| formula | symmetry | case | method | remark | result | expt. |
|---|---|---|---|---|---|---|
| Ag1 Gd2 Zn1 | P4/mmm | under biaxial strain of +2% in the (001) plane, other dimensions fixed | HSE06 | - | calculated band gap 0.0 eV | - |
| orthorhombic molybdenum monoboride | - | under uniaxial strain of +1.6% in the [010] direction | PET-MAD-S 1.6 (machine-learned potential) | - | atomic volume 10 Å3/atom | unstrained MoB (I41/amd): volume = 10.23 Å³/atom (diffraction) |
| C5H5NSe3 | P-1 | cell parameters taken from C5H5NTe3 | rVV10 | - | avg. NN distance r_NN 1.341 Å; average distance from the Se site to the atoms in its nearest-neighbour shell 1.765 Å | - |
| ordered In0.4Ga0.6P | Imm2 | (100) biaxial strain, ε = -1.6% | DD-RSH-CAM | - | calculated band gap 1.9 eV | In0.4Ga0.6P (alloy, F-43m): optical gap = 1.85 eV (continuous film 3-3.5 nm thick on GaP(111), made by In ion implantation and annealing, optical absorption edge extrapolation) |
| ordered Si0.5Ge0.5S2 | I-4 | (100) biaxial strain, ε = -3% | SCAN | - | m_h* (harmonic average over directions) 1.092 m_0 | - |
| Ce1 Cr1 Ru1 | Imma | - | PET-OMat-S (machine-learned potential) | not the ground state | atomic volume 17 Å3/atom | - |
| Ca1 P1 Te1 Y1 | R3m | - | LDA | - | G_Hill 43.62 GPa; Hill-averaged Young's modulus 106.8 GPa; elastic modulus C11 123.3 GPa; elastic modulus C12 31.92 GPa; elastic modulus C13 40.78 GPa; elastic modulus C33 107.7 GPa | - |
| Al5 As4 In1 P2 | P3m1 | under uniaxial strain of +1% in the [1-100] direction | r²SCAN | - | effective mass of electrons 0.34 m_0 | - |